formula, space group, system, measured, theory, remark, result
PdSeO3, -, "sheet, -1.5% biaxial strain in its plane", -, CHGNet 0.3.0 (machine-learned potential), -, strain energy per atom 0.599 meV per atom; mean in-plane stress (σxx + σyy)/2 (negative in compression) -0.254 N/m
Si3Sn, #156, "+3.6% strain along [1-100], no Poisson relaxation", -, r2SCAN meta-GGA, -, strain energy per atom 13.64 meV per atom; applied uniaxial stress (σ > 0 for tension) 4.987 GPa
AsIn3NP, #156, -, -, DFT-LDA, -, density of states within about 0.2 eV of the Fermi energy 0.116 states/eV per atom
InPS4, I-4, at 1 GPa, InPS4 (I-4) at ambient pressure: band gap 3.44 eV, PBE+D3, -, computed minimum direct band gap 2.425 eV
MgAu3, P63/mmc, -, MgAu3 (Cmcm): volume 16.92 Å³/atom (diffraction), PET-OMat-S (machine-learned potential), -, volume 17.8 Å³ per atom
LuO8Ta2Y, #3, "(001) biaxial strain, ε = +3%", -, DFT (PBEsol), -, computed energy gap 4.03 eV
β-N4Si3, -, -, electronic permittivity 4, DFT (PBEsol), -, lowest optical phonon frequency at Γ (imaginary shown as negative) 174.3 cm⁻¹; average high-frequency dielectric constant 4.307
Mn3Pt, #115, "-2.25% (001) biaxial strain, out-of-plane dimension fixed", -, SevenNet-0 (machine-learned potential), doubtful, strain energy per atom 23.06 meV per atom; avg. in-plane stress (+ = tension) -13.84 GPa
Cs3AlO3, P21/c, +3% shear strain between [100] and [010], -, PET-OMat-S (machine-learned potential), -, strain energy per atom 0.383 meV per atom; shear stress τ 0.167 GPa
Hf3S4Se2, P3m1, -, -, PBE+D3(BJ), -, "direction-averaged hole mass mh (harmonic mean) 0.302 m_0; isotropic shear modulus μ (Hill approximation) 27.99 GPa; Hill Young's modulus EH 67.77 GPa; E_rel (reference: P-3m1 ordering, 17% unlike pairs) -3.604 meV per atom"
S3W, #130, -, -, r2SCAN meta-GGA, doubtful: it includes the strain energy of another functional's geometry, heat of formation -0.39 eV per atom
MgO4Pb3, #107, -, -, rev-vdW-DF2, -, computed minimum direct band gap 2.235 eV
CoMnNi6, #123, "(001) biaxial strain, ε = -0.8%", -, optB88-vdW, -, computed energy gap 0.00 eV
rock salt CHf, #225, uniaxial [001] strain of +1%, -, SevenNet-l3i5 (machine-learned potential), -, volume 12.7 Å³ per atom
Fe3O6S, #146, -, -, r2SCAN meta-GGA, -, density of states within about 0.2 eV of the Fermi energy 0.509 states/eV per atom; spin polarization around the Fermi energy -91.95 %; highest spin moment of any atom 3.827 μB
LaNi2Si2, #139, -, -, DFT (PBEsol), -, volume 15.9 Å³ per atom
BaLi2Se4Sn, #121, -, "a = 7.12, c = 8.45 Å (tetragonal)", DFT (PBE), -, density 4.362 g/cc; nearest-neighbor distance averaged over all atoms 2.685 angstrom; cell length a 7.163 angstrom; lattice parameter c 8.693 angstrom; average Li-site bond length (2 nearest neighbors) 2.659 angstrom
Mo2Nb2S5Se3, #156, "(0001) biaxial strain, ε = +2.4%", -, GFN1-xTB (tight binding), -, density of states within about 0.4 eV of the Fermi energy 0.555 states/eV per atom
SrPbZrTiO6, I-4, -, -, MACE-MPA-0 (machine-learned potential), -, heat of formation -2.92 eV per atom
MoSeTe3V, #164, -, -, RPBE, -, net magnetization 0.16 Bohr magnetons per atom
GeO8Si3, #5, -, -, DFT (PBE), -, volume 15.4 Å³ per atom
GeOs, #198, "(111) biaxial strain, ε = +1.6%", -, DFT (PBEsol), -, computed minimum direct band gap 0.339 eV
CrFeNiPt, #99, -, -, PET-OMat-S (machine-learned potential), -, heat of formation -0.05 eV per atom
CdZn4S5, R3m, +1% uniaxial strain along [0001], -, DFT (PBEsol), -, volume 20.4 Å³ per atom